First-principles data

* magnesium selenate (Cmcm, orthorhombic): r2SCAN+rVV10 mean atomic volume 11.9 A^3/atom
* CuTe₂Y (P3m1, trigonal): HSE06+D3 mean atomic volume 26.8 A^3/atom
* AlB₂Ir₂Ti₂ (Cmmm, orthorhombic): PBE mean atomic volume 11.9 A^3/atom
* CdN₂Th₂ (I4/mmm, tetragonal): r²SCAN mean atomic volume 22.1 A^3/atom
* NaScAs2O7 (C2): r²SCAN mean atomic volume 13.1 A^3/atom
* CuErSb₂ (P4/nmm, tetragonal): r²SCAN mean atomic volume 22.3 A^3/atom
* Na3NbSe4 (C2): r2SCAN+rVV10 mean atomic volume 24.2 A^3/atom
* Ga2Se3 (I-4m2): r2SCAN+rVV10 mean atomic volume 25.6 A^3/atom; vs experimental value: Ga2Se3 (Cc): volume 24.56 Å³/atom (diffraction)
* Fe₈N (I4/mmm, tetragonal): PBE mean atomic volume 11.2 A^3/atom
* thallium hexafluorosilicate (F4̄3m, cubic): r²SCAN mean atomic volume 18.9 A^3/atom
* C₃PdSr₂ (P2/m, monoclinic): r²SCAN mean atomic volume 16.9 A^3/atom
* CsAgO2 (Cmcm): r²SCAN mean atomic volume 24.2 A^3/atom
* Br₄CMgY₂ (R3̄m, rhombohedral): r2SCAN+rVV10 mean atomic volume 24.6 A^3/atom
* NaBiP2S6 (Pc): r2SCAN+rVV10 mean atomic volume 22.2 A^3/atom
* lithium thioindate (Pmc2₁, orthorhombic): HSE06+D3 mean atomic volume 21.6 A^3/atom; vs experimental value: LiInS2 (Pna21): volume 22.43 Å³/atom (diffraction)
* CaHfS₄Tl₂ (C2/c, monoclinic): r2SCAN+rVV10 mean atomic volume 24.4 A^3/atom
* RhTc (R3̄m, rhombohedral): PBEsol mean atomic volume 13.7 A^3/atom
* AcNaO₆Ti₂ (R3, rhombohedral): rev-vdW-DF2 mean atomic volume 12.0 A^3/atom
* Ca3Al2Si4 (P-62m): r²SCAN mean atomic volume 21.6 A^3/atom
* Al₃Dy₂La₁₀Sn (P4/mmm, tetragonal): r²SCAN mean atomic volume 30.6 A^3/atom
* Ra3Pd2Hg4 (P-62m): r²SCAN mean atomic volume 31.0 A^3/atom
* HHf₄Nb₃ (I4̄m2, tetragonal): r²SCAN mean atomic volume 18.3 A^3/atom
* Cs2NaBiCl6 (P-3m1): r2SCAN+rVV10 mean atomic volume 31.1 A^3/atom; vs experimental value: Cs2NaBiCl6 (Fm-3m): volume 31.87 Å³/atom (298 K, diffraction)
* I₂Tl (P1̄, triclinic): r2SCAN+rVV10 mean atomic volume 41.4 A^3/atom
* rubidium hydrosulfide (P4/nmm, tetragonal): r2SCAN+rVV10 mean atomic volume 22.7 A^3/atom
* Bi₂LaO₇Ta (Imma, orthorhombic): r²SCAN mean atomic volume 15.0 A^3/atom
* Ca₂O₄Ti (P4₂/ncm, tetragonal): r²SCAN mean atomic volume 12.4 A^3/atom
* fergusonite terbium niobate: r²SCAN mean atomic volume 12.4 A^3/atom; vs experimental value: volume 12.99 Å³/atom (296 K, diffraction)
* CsHgI₆Sc (P2/m, monoclinic): rev-vdW-DF2 mean atomic volume 43.8 A^3/atom
* AlSbI (P-3m1): rev-vdW-DF2 mean atomic volume 36.2 A^3/atom
* antiferroelectric NaCN (Pmmn): r²SCAN mean atomic volume 15.7 A^3/atom
* CN₄Zr₂ (P3̄m1, trigonal): r2SCAN+rVV10 mean atomic volume 12.5 A^3/atom